formula  space group  system  functional  remark  result  lab value
CrCdSTe  P3m1  +0.5% uniaxial strain along [1-100]  PET-OMat-S (machine-learned potential)  -  average volume per atom 22.3 A^3/atom  -
FePt$_{2}$Co  P4/mmm  -  EAM (force field)  without LO-TO splitting  top zone-centre optical mode 240 cm-1  -
Tl$_{2}$CdSnTe$_{4}$  I$\bar{4}$2m  +1.5% uniaxial strain along [110], other dimensions held  MS2  -  directional harmonic mean hole mass ⟨1/m$_{h}$*⟩⁻¹ 0.469 m0  -
ordered In$_{1.5}$Ga$_{0.5}$NAs  P3m1  -  PBEsol  -  mass density 6.141 g cm⁻³; avg. NN distance r$_{NN}$ 2.264 Å; a-axis length 3.816 Å; lattice constant c 12.69 Å; mean N-site bond distance (CN = 4) 2.243 Å  -
MgCuO2  P4mm  on the lattice of MgSnO2  PBE+D3(BJ)  doubtful  N(E) within ~0.2 eV of E$_{F}$ 0.197 states/eV per atom  -
LaYAl$_{2}$O$_{6}$  P3m1  -  MACE-MPA-0 (machine-learned potential)  -  average volume per atom 12.0 A^3/atom  -
Ti$_{2}$SnO$_{6}$  C222  -  PBE  -  average volume per atom 21.4 A^3/atom  -
LaPd  Cmcm  -  PET-OMat-S (machine-learned potential)  -  average volume per atom 25.9 A^3/atom  -
perovskite SrBiO$_{3}$  -  +4.5% biaxial strain in the (001) plane  PBEsol  doubtful: the gap is so narrow that the bands may be inverted  directional harmonic mean hole mass ⟨1/m$_{h}$*⟩⁻¹ 0.990 m0  -
AgCu$_{2}$Al  P3m1  -  PET-MAD-S 1.6 (machine-learned potential)  without LO-TO splitting  top zone-centre optical mode 278 cm-1  -
Ga$_{5}$BAs$_{6}$  P3m1  +1.5% biaxial strain in the (10-10) plane  PBEsol  -  average volume per atom 21.9 A^3/atom  -
Zn$_{3}$O$_{4}$  Fd$\bar{3}$m  -  PET-MAD-S 1.6 (machine-learned potential)  -  average volume per atom 10.5 A^3/atom  -
Pt  -  -0.8% biaxial strain in the (001) plane  PET-OMAD-S (machine-learned potential)  -  E$_{strain}$ 0.793 meV per atom; avg. in-plane stress (+ = tension) -1.154 GPa  -
Ruddlesden-Popper Sr$_{2}$ZrO$_{4}$  I4/mmm  -2.4% uniaxial strain along [001], other dimensions held  LDA  -  E$_{strain}$ 7.766 meV per atom; uniaxial stress (tension positive) -6.856 GPa  -
WMoGeSi3  P4mm  +2% biaxial strain in the (001) plane  r²SCAN  -  a-axis length 3.302 Å; lattice constant c 7.857 Å; mass density 8.464 g cm⁻³; avg. NN distance r$_{NN}$ 2.574 Å; minimum first-shell coordination distance d$_{min}$ of Si 2.539 Å; maximum first-shell bond length around silicon 2.738 Å  -
TaVSe$_{5}$  I4mm  -  PBEsol  -  average volume per atom 36.3 A^3/atom  -
ordered CuCl$_{0.5}$I$_{0.5}$  P4mm  -  LDA  -  effective mass of electrons 0.22 m0  -
Li$_{2}$ZrN$_{2}$  P$\bar{3}$m1  -  PBE  -  incompressibility 132 GPa  -
TiHfCN  P4/mmm  -  WC  -  average volume per atom 10.8 A^3/atom  -
ordered Sn$_{0.25}$Si$_{0.75}$O$_{2}$  C2/m  -3% biaxial strain in the (010) plane, other dimensions held  r²SCAN  -  avg. NN distance r$_{NN}$ 1.762 Å; minimum first-shell coordination distance d$_{min}$ of Sn 1.973 Å; maximum first-shell bond length around tin 1.986 Å  -
ordered Ta$_{0.5}$Nb$_{1.5}$CN  C2/m  -  PBE  -  average volume per atom 11.0 A^3/atom  -
Mg$_{2}$GeTiO$_{6}$  P4/mmm  -  PBEsol  -  mass density 4.186 g cm⁻³; avg. NN distance r$_{NN}$ 2.000 Å; a-axis length 3.763 Å; lattice constant c 7.429 Å; mean Ge-site bond distance (CN = 6) 1.856 Å  -
ReTa$_2$NbS$_8$  P3m1  -  PBE+D3(BJ)  -  average volume per atom 18.4 A^3/atom  -
HfTi$_{2}$VO$_{8}$  P2  +2% uniaxial strain along [010]  LDA  -  average volume per atom 11.5 A^3/atom  -
SrSnS$_{3}$  R3m  at 4.5 GPa  rev-vdW-DF2  -  volume strain ε$_{V}$ -6.905 %  -
Cu2InGaO4  C2/m  -  MACE-MPA-0 (machine-learned potential)  -  average volume per atom 12.9 A^3/atom  -
2H-WTe$_{2}$  P6$_{3}$/mmc  -  PBE  -  effective mass of electrons 0.42 m0  -
Cu4SiCO6  C2  -  LAK  doubtful: it includes the strain energy of another functional's geometry  E$_{f}$ -1.29 eV per atom  -
ZrTa5C6  P-3m1  -  PET-OMat-S (machine-learned potential)  -  lowest Γ-point phonon frequency excluding acoustic modes (imaginary reported as negative) 71.78 cm-1  -
MnCo$_{3}$  P4/mmm  +2% biaxial strain in the (001) plane  revPBE  -  N(E) within ~0.2 eV of E$_{F}$ 0.966 states/eV per atom; average Fermi velocity 2.151 10⁵ m/s; spin polarization near E$_{F}$ -67.25 %; largest single-site spin moment (m$_{max}$) 3.291 μ_B; E$_{strain}$ 5.367 meV per atom; avg. in-plane stress (+ = tension) 3.744 GPa  unstrained Co0.75Mn0.25 (alloy, Fm-3m): ordered moment = 0.6 μB (for Co, average moment)
Li2MgPb  P63/mmc  -  PBE  -  E$_{f}$ -0.23 eV per atom  -
Cu$_{6}$Ir$_{3}$Pt  P$\bar{6}$m2  -  LDA  -  N(E) within ~0.2 eV of E$_{F}$ 0.887 states/eV per atom  -